| Crystal | Symmetry | Method | Result | experiment |
|---|---|---|---|---|
| antifluorite dilithium selenide | - | PBEsol | largest normal-mode wavenumber at the simulation cell's Brillouin-zone center 462.4 cm⁻¹ | - |
| B1 hafnium mononitride | - | PBEsol | largest normal-mode wavenumber at the simulation cell's Brillouin-zone center 518.3 cm⁻¹; Hill-averaged Poisson ratio 0.254; longitudinal sound velocity vl (polycrystalline) 6.089 km/s; isotropic aggregate VS 3.498 km/s; ΘD (elastic) 514.5 K | Poisson's ratio = 0.25 (cubic), Debye temperature = 291 K (NaCl type, 298 K, diffraction, X-ray Debye-Waller factors) |
| cubic aluminium phosphide | - | PBEsol | largest normal-mode wavenumber at the simulation cell's Brillouin-zone center 434.0 cm⁻¹; Hill-averaged Poisson ratio 0.276; longitudinal sound velocity vl (polycrystalline) 7.934 km/s; isotropic aggregate VS 4.414 km/s; ΘD (elastic) 534.9 K | Debye temperature = 687 K (300 K) |
| ordered Ta0.5Nb0.5C | P4/mmm, tetragonal | PBEsol | largest normal-mode wavenumber at the simulation cell's Brillouin-zone center 611.5 cm⁻¹; excess enthalpy over a mechanical mixture of Fm-3m TaC and Fm-3m NbC -3.398 meV/atom | - |
| ordered Al0.25Ga0.75P | P-43m, cubic | PBEsol | largest normal-mode wavenumber at the simulation cell's Brillouin-zone center 430.1 cm⁻¹; excess enthalpy over a mechanical mixture of F-43m AlP and F-43m GaP 3.193 meV/atom | - |
| CsCl-type SiRu | Pm-3m, cubic | PBEsol | largest normal-mode wavenumber at the simulation cell's Brillouin-zone center 325.1 cm⁻¹; Hill-averaged Poisson ratio 0.312; longitudinal sound velocity vl (polycrystalline) 7.080 km/s; isotropic aggregate VS 3.703 km/s; ΘD (elastic) 534.1 K | - |
| W | Im-3m | PBEsol | largest normal-mode wavenumber at the simulation cell's Brillouin-zone center 181.2 cm⁻¹; Hill-averaged Poisson ratio 0.293; longitudinal sound velocity vl (polycrystalline) 5.251 km/s; isotropic aggregate VS 2.842 km/s; ΘD (elastic) 376.9 K | Poisson's ratio = 0.27 (polycrystal, 298 K, typical value, isotropic), longitudinal speed of sound = 5221 m/s (293 K), transverse speed of sound = 2.89 km/s (polycrystal, 295 K), Debye temperature = 310 K (3-layer polytype, calorimetric, Debye curve fitted where Cm = half of 3R) |
| ordered Sr0.5Ca1.5ZnN2 | Amm2, orthorhombic | PET-OMAD-S (machine-learned potential) | largest normal-mode wavenumber at the simulation cell's Brillouin-zone center 686.2 cm⁻¹; excess enthalpy over a mechanical mixture of I4/mmm Ca2ZnN2 and I4/mmm Sr2ZnN2 22.42 meV/atom | - |
| ordered BeTe0.5S0.5 | P-4m2, tetragonal | PBEsol | largest normal-mode wavenumber at the simulation cell's Brillouin-zone center 613.6 cm⁻¹; excess enthalpy over a mechanical mixture of F-43m BeTe and F-43m BeS 99.03 meV/atom | - |
| face-centered cubic metallic lead | - | PBEsol | largest normal-mode wavenumber at the simulation cell's Brillouin-zone center 69.17 cm⁻¹ | - |